## orthorhombic SrCuZn₃ (Cmcm, #63), (100) facet, thickness t = 9.0 Å
HSE results
work function: 3.44 eV

## Ti2CSb (R-3m)
r²SCAN results
lattice constant a: 3.233 Å
lattice constant c: 20.13 Å

## K2Mo3As3 (P-6m2)
LDA results
density of states within about 0.4 eV of the Fermi level: 0.533 states/eV per atom

## monoclinic GaAl₂P₂Sb (Cm, #8), (010) facet, thickness t = 8.0 Å
r²SCAN results
ionization potential: 5.57 eV

## tetragonal Hf₂Nb₂In (I4/mmm, #139), Mg on the In site (Mg(In)), on 1 of 5 sublattice sites
vdW-DF2 results
density of states within about 0.4 eV of the Fermi level: 0.914 states/eV per atom

## Mo2CrPtN (P4/mmm), neutral Cr vacancy, 30-atom cell
r²SCAN results
remark: doubtful
density of states within about 0.4 eV of the Fermi level: 0.736 states/eV per atom
spin polarisation near the Fermi level: -2.89 %
net spin moment of the cell: 3.976 μB
largest spin moment on one atom: 2.370 μB

## orthorhombic Ca₂Ag₄Al₅ (Fmmm, #69)
r²SCAN results
lattice constant a: 5.461 Å
lattice constant b: 9.449 Å
lattice constant c: 17.26 Å

## orthorhombic YVO₃
HSE results
largest spin moment on one atom: 1.629 μB
experiment: ordered moment = 1.72 μB (low-temperature perovskite phase (below 75 K), single crystal, for V, neutron diffraction magnetic refinement)

## HfTi2C2N (P3m1), neutral C vacancy (next to 6 Ti), 54-atom cell, from the pure elements
rev-vdW-DF2 results
remark: doubtful: it includes the strain energy of another functional's geometry
formation energy: 1.31 eV

## monoclinic zirconia (P2₁/c, #14), Mo on the Zr site (Mo(Zr)), on 1 of 8 sublattice sites
GGA-PBEsol results
net spin moment of the cell: 2 μB
largest spin moment on one atom: 1.141 μB

## orthorhombic NaH₃O₂ (Pbca, #61), atomically thin sheet, 2-layer slab
r2SCAN+D3(BJ) results
ionization potential: 5.83 eV

## rhombohedral Ba₂Pd₆GaAs (R3̄m, #166)
HSE results
remark: doubtful: the average over energy may be far from the value at the Fermi level itself, and can even change the other way
density of states within about 0.4 eV of the Fermi level: 0.205 states/eV per atom

## Pt3GaO8 (R-3m)
r2SCAN+D3(BJ) results
lattice constant a: 6.151 Å
lattice constant c: 12.84 Å

## hexagonal K₄Na₂AsBi (P6̄m2, #187), Sn on the Bi site (Sn(Bi)), on 1 of 4 sublattice sites
mBEEF results
remark: doubtful: it includes the strain energy of another functional's geometry
substitution energy: 1.42 eV

## cubic MgAgBi (F4̄3m, #216)
LDA results
density of states within about 0.2 eV of the Fermi level: 0.223 states/eV per atom
mean Fermi velocity: 8.415 10⁵ m/s

## triclinic NiPd₇Cu₂Ag₂ (P1, #1)
r²SCAN results
calculated band gap: 0.00 eV

## Na2SrSnI6 (R3), Hg substituting for Na (site 2 of 2), 1 in 6
r2SCAN+D3(BJ) results
net spin moment of the cell: 1 μB
largest spin moment on one atom: 0.407 μB

## Sb7As (Fmm2)
HSE06+D3(BJ) results
remark: doubtful: it includes the strain energy of another functional's geometry
formation energy: 0.04 eV per atom

## tetragonal Ta₄Ru (I4/m, #87)
GGA-PBEsol results
remark: without LO-TO splitting
highest zone-center phonon frequency: 200 cm⁻¹

## hexagonal YIrBi (P6̄2m, #189), (101̄0) facet, thickness t = 6.6 Å
HSE results
work function: 3.14 eV

## trigonal In₂Al₄N₅As (P3m1, #156)
LDA results
calculated gap between filled and empty levels: 0.000 eV

## rhombohedral yttrium bromide (YBr₃) (R3̄, #148), atomically thin sheet, 2-layer slab
HISS results
remark: doubtful: the result may have an error that comes from the set-up or the analysis
mean electron effective mass: 1.05 electron masses

## NiCu3 (P4/mmm)
r²SCAN results
formation energy: 0.03 eV per atom

## tetragonal Pd₅ZnSe (P4/mmm, #123), Cl on the Se site (Cl(Se)), on 1 of 4 sublattice sites
HSE results
substitution energy: 1.99 eV

## EuRh3B (R-3m), Sc substituting for Eu, 1 in 7
r²SCAN results
remark: doubtful: the cells may be in different spin or electronic states, so their differences needn't come from the stated change
density of states within about 0.4 eV of the Fermi level: 0.981 states/eV per atom
spin polarisation near the Fermi level: 49.18 %
net spin moment of the cell: 32.84 μB
largest spin moment on one atom: 6.510 μB

## trigonal Cd₃Zn₃SSe₅ (P3m1, #156)
TASK results
calculated widest gap near the Fermi level: 2.123 eV
calculated gap between filled and empty levels: 2.123 eV

## IrNiO₄, (010) slab, film thickness ca. 12 Å, Miller indices {110} in the underlying tetragonal lattice, N substitution at the outermost O positions
HSE results
net magnetic moment: 0.21 μB per atom

## HfTi2C2 (R-3m), (11-20) surface, 4.7 Å film
SevenNet-l3i5 (machine-learned potential) results
surface energy: 2.60 J/m²

## tetragonal ordered Sn₀.₈Ge₀.₂Te (I4, #79), (100) facet, thickness t = 9.8 Å
HSE results
surface energy: 0.19 J/m²

## monoclinic SiWO₅ (C2/c, #15), Ga on the Si site (Ga(Si)), on 1 of 4 sublattice sites
LDA results
net spin moment of the cell: 0.983 μB
largest spin moment on one atom: 0.079 μB

## monoclinic MnNi₂S₆ (C2/m, #12)
r²SCAN results
largest spin moment on one atom: 3.037 μB

## cubic magnesium silicide, (111) facet, thickness t = 11.0 Å
GGA-PBEsol results
surface energy: 0.67 J/m²